Experimentally, SnS2 (P-3m1) has a smallest direct gap of 2.88 eV (CdI2 type (C6), direct transition, optical absorption). 2H-SnS<sub>2</sub> was studied in r2SCANh, where its computed min. direct gap equals 2.80 eV.
Experimentally, ErFeO3 (Pnma) has a band gap of 2.1 eV (nanostructure). Within HSE06+D3, ErFeO3 (Pnma) (remark: 4f levels left out) is found to have a computed min. direct gap of 3.64 eV.
Within LAK, trigonal Cs<sub>2</sub>HfF<sub>6</sub> (P-3m1, trigonal) is found to have a computed min. direct gap of 8.12 eV.
Experiment gives K3SmAs2S8 (C2/c) a band gap of 2.2 eV (UV/vis/NIR spectroscopy). Within G0W0@r2SCAN, K3SmAs2S8 (C2/c) (on the r2SCAN+rVV10 structure) (remark: 4f levels left out) is found to have a computed min. direct gap of 3.71 eV.
Experimentally, LaRhO3 (Pnma) has a band gap of 1.6 eV (perovskite, approximate value). Within DD-r2SCANH with spin-orbit coupling, perovskite LaRhO<sub>3</sub> (based on the r2SCAN crystal structure) is found to have a computed min. direct gap of 1.74 eV.
Within DFT-HSE06, tetragonal TlInTe2 (I4/mcm) (on the r2SCAN+rVV10 structure) is found to have a computed min. direct gap of 1.08 eV.
Experiment gives KSb5S8 (Pc) an optical gap of 1.82 eV (crystalline). KSb5S8 (Pc) was studied in DFT-HSE06, where its computed min. direct gap equals 2.39 eV.
In experiments on CuB2O4 (I-42d), the optical gap is 3.8 eV (onset of charge-transfer absorption; weaker crystal-field absorption at 1.35-2.5 eV). Within HSEsol, copper metaborate CuB2O4 is found to have a computed min. direct gap of 3.70 eV.
orthorhombic NaGe<sub>3</sub>P<sub>3</sub> (Pmc2<sub>1</sub>, orthorhombic) was studied in r2SCAN+D4, where its computed min. direct gap equals 1.69 eV.
Measurements on Zn2SiO4 (R-3) find a band gap of 5.4 eV (willemite). Within r2SCANh, rhombohedral Zn<sub>2</sub>SiO<sub>4</sub> (R-3, rhombohedral) is found to have a computed min. direct gap of 4.48 eV.
In experiments on NdFeO3 (Pnma), the optical gap is 2.06 eV (orthorhombic). Within r2SCANh, orthorhombic NdFeO<sub>3</sub> (Pnma, orthorhombic) (remark: 4f levels left out) is found to have a computed min. direct gap of 3.08 eV.
Within HSE06, corrected for spin-orbit coupling, cubic Cs<sub>2</sub>NaBiCl<sub>6</sub> (Fm-3m, cubic) is found to have a computed min. direct gap of 4.01 eV.
When ZnS (F-43m) is measured, the band gap is 3.68 eV (zincblende, 300 K). cubic ZnS was studied in HSE06+D3, where its computed min. direct gap equals 3.46 eV.
When Mg2SiO4 (Pnma) is measured, the band gap is 8.8 eV (forsterite). Within PBE0, forsterite (Mg2SiO4) (Pnma) (on the r2SCAN structure) is found to have a computed min. direct gap of 7.44 eV.
antifluorite Li<sub>2</sub>Se (Fm-3m, cubic) was studied in RPBE, where its computed min. direct gap equals 3.38 eV.
When VMoO5 (P4/n) is measured, the band gap is 1.6 eV (photoacoustic spectroscopy). Within r2SCANh, VMoO5 (P4/n) is found to have a computed min. direct gap of 2.59 eV.